First-principles data

compound & space group & method & result & measured \\
\hline
Ca3SeS2 & P-3m1 & HSE & electronic permittivity 4.63; refractive index 2.15; birefringence 0.005; reflectance below the gap 0.134; electronic polarisability 18.9 Å³ per formula unit & - \\
Tb2Co(SO4)2(TeO3)2 & P-1 & r2SCAN+U and HSE06 & electronic permittivity 3.18; ionic permittivity 5.24; refractive index 1.78; birefringence 0.101; reflectance below the gap 0.079; electronic polarisability 28.9 Å³ per formula unit & - \\
GaF2 & C2/c & r²SCAN & electronic permittivity 3.02; ionic permittivity 20.7; refractive index 1.74; birefringence 0.060; reflectance below the gap 0.072; electronic polarisability 3.84 Å³ per formula unit & - \\
BaCuP2O7 & P-1 & r2SCAN and HSE06 & electronic permittivity 2.87; ionic permittivity 5.41; refractive index 1.69; birefringence 0.112; reflectance below the gap 0.066; electronic polarisability 13.1 Å³ per formula unit & - \\
CaP2 & P21/c & HSE & electronic permittivity 8.37; refractive index 2.89; birefringence 0.408; reflectance below the gap 0.236; electronic polarisability 11.2 Å³ per formula unit & - \\
Ca5(PO4)3Cl & P63/m & HSE & electronic permittivity 2.79; refractive index 1.67; birefringence 0.006; reflectance below the gap 0.063; electronic polarisability 24.3 Å³ per formula unit & refractive index = 1.664 (chlorapatite, hexagonal, at 589 nm, along c); Ca5(PO4)3Cl (chlorapatite): size of the birefringence = 0.0009 (at 589 nm, synthetic) \\
HfZrGe2O8 & I-4m2 & HSE & electronic permittivity 3.86; refractive index 1.96; birefringence 0.097; reflectance below the gap 0.106; electronic polarisability 16.3 Å³ per formula unit & - \\
NaUO2(BO3) & Pbcm & r²SCAN & electronic permittivity 3.39; refractive index 1.84; birefringence 0.275; reflectance below the gap 0.088; electronic polarisability 11.3 Å³ per formula unit; highest polar longitudinal frequency 1408 cm-1 & - \\
Cu3PS4 & Pmn21 & HSE & electronic permittivity 7.17; refractive index 2.68; birefringence 0.072; reflectance below the gap 0.208; electronic polarisability 22.0 Å³ per formula unit & - \\
Mg2CoNb2O8 & C2/c & r2SCAN+U and HSE06 & electronic permittivity 4.14; ionic permittivity 11.6; refractive index 2.03; birefringence 0.079; reflectance below the gap 0.116; electronic polarisability 17.6 Å³ per formula unit & - \\
CaGa4O7 & C2/c & HSE & electronic permittivity 3.00; refractive index 1.73; birefringence 0.041; reflectance below the gap 0.072; electronic polarisability 15.5 Å³ per formula unit & - \\
Ca2ScWO6 & P21/c & r2SCAN+U and HSE06 & electronic permittivity 4.63; ionic permittivity 20.4; refractive index 2.15; birefringence 0.065; reflectance below the gap 0.134; electronic polarisability 15.8 Å³ per formula unit & - \\
alpha-MoTe2 & - & r2SCAN and r2SCAN+rVV10 & electronic permittivity 15.5; ionic permittivity 1.12; refractive index 3.93; birefringence 1.380; reflectance below the gap 0.353; electronic polarisability 15.2 Å³ per formula unit & electronic permittivity = 8.4 (2H, along c, 77 K, derived from reflectance at 1.6 um, liquid-nitrogen temperature), refractive index = 4.84 (2H, at 1550 nm, in the basal plane, spectroscopic ellipsometry), size of the birefringence = 1.54 (roughly, negative, for light of 1,550 nm, by spectroscopic ellipsometry, on exfoliated multilayer flakes) \\
K3InP2 & Ibam & HSE & electronic permittivity 5.56; refractive index 2.36; birefringence 0.282; reflectance below the gap 0.163; electronic polarisability 26.6 Å³ per formula unit & - \\
BaSr(SeO3)2 & R-3 & r²SCAN & electronic permittivity 3.02; ionic permittivity 7.44; refractive index 1.74; birefringence 0.135; reflectance below the gap 0.072; electronic polarisability 17.2 Å³ per formula unit & - \\
green phase BaY2CuO5 & - & HSE & electronic permittivity 4.18; refractive index 2.04; birefringence 0.053; reflectance below the gap 0.118; electronic polarisability 15.1 Å³ per formula unit & - \\